First-principles data

At the optB88-vdW level, neutral Sc_{Se} in YScSe₂ in No. 164 (36-atom cell) shows a density of states within about 0.4 eV of the Fermi energy of 0.749 states/eV per atom.
At the hybrid DFT (HSE06) level, Mo_{Ga} in rhombohedral LaGaO₃ (1 in 8) shows a calculated occupied-unoccupied gap of 3.143 eV, a net magnetic moment of the simulation cell (spin only) of 3 Bohr magnetons and a maximum local spin moment of 1.828 Bohr magnetons.
At the DFT (r2SCAN) level, S_{Cl} (site 1 of 2) in Rb₄Cl₃Br in No. 139 (1 in 15) shows a calculated largest eigenvalue gap in the neighborhood of the Fermi level of 3.228 eV and a calculated occupied-unoccupied gap of 0.962 eV.
At the DFT (PBEsol) level, the (101) facet of W₅RuIr₄ in No. 123 (10.9 Å film) shows a vacuum work function of 4.63 eV.
According to DFT (PBEsol), a (100)-oriented film of BaAuNiSn₂ (about 9 Å thick (on the ordered crystal's own axes), with In for the outermost Sn) has a density of states within about 0.2 eV of the Fermi energy of 0.617 states/eV per atom.
According to hybrid DFT (HSE06), Co substituting for Pt in La2ScPt2 in P4/mbm (1 in 12) has a density of states within about 0.4 eV of the Fermi energy of 0.794 states/eV per atom.
At the hybrid DFT (HSE06) level, Zr₃Ru₂NiGa₃ in No. 189 shows a calculated bandgap of 0.00 eV.
According to HISS+SOC, a two-dimensional (2D) nanosheet of SnTeS₄ has a calculated largest eigenvalue gap in the neighborhood of the Fermi level of 1.644 eV and a calculated occupied-unoccupied gap of 1.644 eV.
According to HISS, Ag_{Au} in Zr₂AuAl₂ in No. 12 (1 in 6) has a density of states within about 0.4 eV of the Fermi energy of 0.395 states/eV per atom.
According to r²SCAN+SOC, the (100) facet of Ca₂Pd₂Ag in No. 71 (8.9 Å film) has a density of states within about 0.2 eV of the Fermi energy of 0.299 states/eV per atom.
According to hybrid DFT (HSE06), the (101̄0) facet of Zr₆RuIn in No. 148 (11.7 Å film) has a density of states within about 0.2 eV of the Fermi energy of 0.824 states/eV per atom.
According to DFT (PBEsol), Hg_{Zn} (site 2 of 5) in Cd₂Zn₅Te₇ in No. 1 (1 in 10) has an energy of substitution of 0.56 eV.
At the hybrid DFT (HSE06) level, ZnCd5Be2S4Te4 in Cm shows an average distance d_avg from Cd to the 4 nearest atoms of 2.649 Å and an average distance d_avg from Zn to the 4 nearest atoms of 2.562 Å.
According to DFT (r2SCAN), IrPt₂B₂ in No. 12 has a density of states within about 0.2 eV of the Fermi energy of 0.293 states/eV per atom.
At the BLYP level, Pd substituting for W in WGe2 in I4/mmm (1 in 9) shows a density of states within about 0.4 eV of the Fermi energy of 0.280 states/eV per atom.
According to r²SCAN+rVV10, the (110) facet of HfTa₅Mo₄ in No. 123 (9.1 Å film) has a vacuum work function of 4.69 eV.
According to HISS, the (010) surface of Mg2CdZnSe4 in Cm (6.3 Å film) has an electron affinity of 3.23 eV.
According to DFT (r2SCAN), AgAuCuGa₂ in No. 42 has a V/N of 15.9 A^3/atom.
According to rev-vdW-DF2, Fe_{W} (site 2 of 2) in NbW₂MoS₈ in No. 25 (1 in 4) has a density of states within about 0.4 eV of the Fermi energy of 0.402 states/eV per atom, an electron spin polarization in an energy window around EF of 24.22 %, a net magnetic moment of the simulation cell (spin only) of 1.555 Bohr magnetons and a maximum local spin moment of 1.365 Bohr magnetons.
According to DFT (PBEsol), SrZn₂GaPb in No. 42 has a calculated bandgap of 0.00 eV.
According to WC, the (010) facet of Ag₂HgSiS₃Se in No. 8 (7.9 Å film) (remark: doubtful: it includes the strain energy of another functional's geometry) has a surface formation energy of 0.40 J m-2.
At the HISS+SOC level, the (010) facet of RbK₂SnSb₃ in No. 8 (8.6 Å film) shows a calculated bandgap of 0.33 eV.
According to DFT (PBEsol), Sr₂BaCa₃N₂Sb₂ in No. 69 has a formation energy per atom of -1.03 eV/atom.
At the DFT (r2SCAN) level, neutral Pd_{Ag} in Pd₆NiAg in No. 123 (32-atom cell, from the pure elements) shows a defect formation energy of 0.01 eV.
According to HISS+SOC, the (101̄1) facet of CaSnO₃ in No. 148 (13.6 Å film) has an ionisation energy of 6.69 eV. When CaSnO3 (Pnma) is measured, the ionisation energy is 8.207 eV (film, 17 nm, in situ UPS).
At the DFT (PBEsol) level, Au_{Sn} (3-fold site) in Sn₃O₄ in No. 14 (1 in 12) shows a calculated largest eigenvalue gap in the neighborhood of the Fermi level of 0.339 eV and a calculated occupied-unoccupied gap of 0.000 eV. In the lab, Sn3O4 (P21/c) shows a band gap of 2.61 eV (nanostructure, diffuse reflectance).
At the DFT (r2SCAN) level, Br substituting for Cl (6-fold site) in Li6FeCl8 in Fm-3m (12.5% Br) (remark: doubtful: the average over energy may be far from the value at the Fermi level itself, and can even change the other way) shows a density of states within about 0.4 eV of the Fermi energy of 0.280 states/eV per atom.
At the DFT (LDA) level, Al substituting for Sn in Ti2ZnSn in P4/mmm (1 in 8) shows a density of states within about 0.4 eV of the Fermi energy of 0.838 states/eV per atom.
According to DFT (PBEsol), a neutral Ta-on-Sn antisite in Ta6CoSn2 in P31m (27-atom cell, from the pure elements) has a defect formation energy of 1.31 eV.
According to r²SCAN+SOC, the (110) facet of HfTa₃WC₅ in No. 107 (8.9 Å film) (remark: doubtful: it includes the strain energy of another functional's geometry) has a surface formation energy of 1.49 J m-2.
According to DD-r²SCANH, Mn_{Fe} in La₂FeAlO₆ in No. 12 (1 in 4) (remark: not the ground state) has a calculated largest eigenvalue gap in the neighborhood of the Fermi level of 2.860 eV, a calculated occupied-unoccupied gap of 2.860 eV, a net magnetic moment of the simulation cell (spin only) of 19 Bohr magnetons and a maximum local spin moment of 4.167 Bohr magnetons.
At the DFT (r2SCAN) level, K₂TeIBr₃ in No. 42 shows a B0 of 11 GPa.